PbGeI4 (space group C2/m), sheet, 4 layers / HISS+SOC / calculated smallest direct gap: 2.507 eV
BaMoF6 (space group R-3) / PBEsol+DMFT / largest lasting moment of a d shell in the paramagnet: 1.866 μB / largest instantaneous moment of a d shell: 2.094 μB
Ni1 Rh3(111) surface (space group Pm-3m, no. 221), slab thickness = 4.3 Å / GGA-PBEsol / calculated band gap: 0.0 eV
ordered In0.2Ga0.2Al0.6N (space group Imm2, no. 44), neutral aluminum vacancy (V_Al) (site 2 of 3), 50-atom supercell / v2-sregTM / net spin moment of the cell: 2.995 μB / largest spin moment on one atom: 0.447 μB
ε-FeSi-type NiSi, substitutional rhodium on the nickel site (Rh_Ni), 1/16 substitution / GGA-PBEsol / substitution energy: -0.7 eV
delta-Sb2Te, substitutional cobalt on the antimony site (Co_Sb) (site 3 of 3), 1/24 substitution / rVV10 / substitution energy: 1.8 eV
CaFAt, Lu substituting for Ca in a sheet, 1 in 8 / GAM / work function: 2.5 eV
As4 Ca2 Nb1 Ni3 (space group C222, no. 21), substitutional phosphorus on the arsenic site (P_As) (site 3 of 3), 1/12 substitution / r²SCAN / substitution energy: -0.4 eV
C8 Cr1 Mo3 W4 (space group Amm2, no. 38), neutral molybdenum vacancy (V_Mo) (site 2 of 3), 32-atom simulation cell, with respect to the elemental phases / GGA-PBEsol / formation energy: 6.3 eV
NbZn2Ga (space group P4/mmm), neutral Zn-on-Nb antisite, 32-atom cell, from the pure elements / r²SCAN / formation energy: 2.6 eV
D022 NbAl3(100) surface (space group I4/mmm, no. 139), slab thickness = 5.7 Å / rev-vdW-DF2 (remark: doubtful: it includes the strain energy of another functional's geometry) / surface energy: 2.2 J/m2
B2 Co1 La1 Ru1 (space group I-4m2, no. 119) / HSE (remark: doubtful: it includes the strain energy of another functional's geometry) / formation energy: -0.4 eV/atom
rock-salt NpAs(001) surface, slab thickness = 11.4 Å / r²SCAN / net magnetic moment: 2.0 μB/atom
fcc Co / GGA-PBEsol / density of states within about 0.4 eV of the Fermi level: 1.132 states/eV per atom / spin polarisation near the Fermi level: -61.34 % / largest spin moment on one atom: 1.656 μB; vs lab value: Co (cubic close-packed (fcc), nanocrystalline, Fm-3m): ordered moment = 1.8 μB (film, 21.6 nm, for Co, 300 K, SQUID magnetometry)
Bi1 In1 Mg1 Sn1, (110) film, ca. 7 Å thick, in the ordered crystal's own setting, outermost In sites occupied by Tl / r²SCAN / work function: 4.0 eV
CoAgCu2 (space group R3m), (11-20) surface, 3.9 Å film / PBEsol+DMFT / calculated band gap: 0.0 eV